Compound	Space group	Case	Theory	Remark	Result	measured
WPtRh	P4/nmm	-	GGA-PBEsol	-	softest optical mode frequency at q = 0 (negative if unstable) 48.54 cm^-1	-
R-Nb₂O₅	-	-	GGA-PBEsol	-	computed E_g (direct) 2.903 eV	Nb2O5 (orthorhombic T-phase, Pbam): band gap 3.42 eV (powder, UV-vis spectroscopy)
FrKF₂	R3̄m	-1.2% (0001) biaxial strain	GGA-PBEsol	without LO-TO splitting	top zone-centre optical mode 244 cm^-1	-
In₆As₅Sb	P3m1	-	r²SCAN	doubtful: two programs disagree under PBEsol	D_calc 5.537 g/cm3	-
Pb₃SnS₄	C2/m	-	PET-OMat-S (machine-learned potential)	-	average volume per atom 27 Å^3/atom	-
ordered Sc₀.₄Ga₀.₆N	Imm2	-	MACE-MPA-0 (machine-learned potential)	-	B_0 140 GPa	-
In3Ga2P4As	Imm2	-	GGA-PBEsol	-	harmonic average of the effective mass of holes over crystal directions 0.119 m_0; shear modulus (VRH average) 36.92 GPa; Hill Young's modulus E_H 94.22 GPa; ν_VRH 0.276; empirical-model Hv 5.574 GPa	-
Sr2CdSn3	Cm	-	HSE	-	Debye temperature derived from elastic moduli 170.8 K	-
PdTeSe	Pmn21	-	SCAN	-	average volume per atom 23 Å^3/atom	-
VGeW	I4mm	-	SevenNet-l3i5 (machine-learned potential)	-	formation energy per atom -0.1 eV atom⁻¹	-
LaYCN₂O₂	P3m1	P = 15 GPa	SevenNet-l3i5 (machine-learned potential)	without LO-TO splitting	top zone-centre optical mode 2287 cm^-1	-
TiSiC₂	P4̄m2	under uniaxial strain of +2% in the [001] direction	GGA-PBEsol	-	softest optical mode frequency at q = 0 (negative if unstable) 129.9 cm^-1	-
ordered Cd₀.₇₅Hg₀.₂₅S	P4̄3m	-	GAM	without LO-TO splitting	top zone-centre optical mode 261 cm^-1	-
Li₃PSe₄	Pmn2₁	-	M06	-	computed E_g (direct) 3.825 eV	-
CsCu₂BiCl₆	R3̄	P = 1 GPa	MVS	-	computed E_gap 2.7 eV	-
Cs2TiF4Cl2	C2/m	-	GGA-PBEsol	-	minimum distance from Ti to its nearest neighbors 1.855 angstrom; longest Ti bond length in the first coordination shell 1.855 angstrom	-
NbWTi₂Si₄	Pmm2	-	GGA-PBEsol	-	mean density of states in a window of roughly ±0.2 eV centred on E_F 0.519 states/eV per atom	-
CrCuSi₂Te₆	R3	-	DFT-LDA	-	mean density of states in a window of roughly ±0.4 eV centred on E_F 0.524 states/eV per atom; spin polarization near the Fermi level 3.32 %; maximum local spin moment 2.687 μB	-
orthorhombic perovskite KNbO₃	-	+3.38% [001]/[100] shear strain	HSE	-	computed E_g (direct) 4.488 eV	-
Mo₃Ru	Pm3̄n	-	r²SCAN	-	lattice parameter along the a axis 4.956 angstrom; D_calc 10.61 g/cm3; ⟨d_NN⟩ 2.551 angstrom	-
AlB₃Sb₂As₂	Cm	-	B3LYP+SOC	doubtful: it includes the strain energy of another functional's geometry	mixing energy relative to AlB₃As₄ and AlB₃Sb₄ in the Cm structure 94.30 meV/atom	-
Cu2HgSnTe4	I-42m	+2.25% biaxial strain in the (001) plane	r2SCAN0	-	average volume per atom 30 Å^3/atom	-
TiSnS4	P-3m1	-	TASK	-	computed E_g (direct) 1.051 eV	-
Li3TaSe4	P-43m	-	PET-OMat-S (machine-learned potential)	-	shear modulus (VRH average) 5.20 GPa; Hill Young's modulus E_H 13.16 GPa; elastic stiffness constant C11 24.82 GPa; elastic stiffness constant C12 1.65 GPa; elastic stiffness constant C44 2.83 GPa; ν_VRH 0.266	-
Cs2TaSCl5	I4mm	-	r²SCAN	-	average volume per atom 32 Å^3/atom	-
ordered Sc₀.₅Al₀.₅N	I4₁/amd	P = 12 GPa	HSE	-	computed E_g (direct) 2.153 eV	-
ThTlInF₆	P6̄	-	SCAN+rVV10	-	formation energy per atom -3.3 eV atom⁻¹	-
Fr₂Ga₂P₂O	C2/m	-	PET-MAD-S 1.6 (machine-learned potential)	-	shear modulus (VRH average) 20.41 GPa; Hill Young's modulus E_H 49.99 GPa; ν_VRH 0.225; longitudinal acoustic velocity (polycrystalline average) 3.100 km/s; transverse wave speed c_T in a polycrystalline solid 1.847 km/s; Debye temperature derived from elastic moduli 204.7 K	-
Ta₄FeCo	I422	-	HSE	-	mean density of states in a window of roughly ±0.2 eV centred on E_F 0.656 states/eV per atom; shear modulus (VRH average) 49.78 GPa; Hill Young's modulus E_H 139.5 GPa; elastic stiffness constant C11 311.9 GPa; elastic stiffness constant C12 272.0 GPa; elastic stiffness constant C13 141.0 GPa	-
ScTaO4	Pnc2	-	GGA-PBEsol	-	softest optical mode frequency at q = 0 (negative if unstable) 132.9 cm^-1; one-third of the trace of the high-frequency dielectric tensor 5.205; directionally averaged long-wavelength refractive index 2.281	-
CaLa₃Pd₂Zn₄	C2	-	HISS	-	computed E_gap 0.0 eV	-
CdPtF₆	R3̄	-	r²SCAN	without LO-TO splitting	top zone-centre optical mode 613 cm^-1	-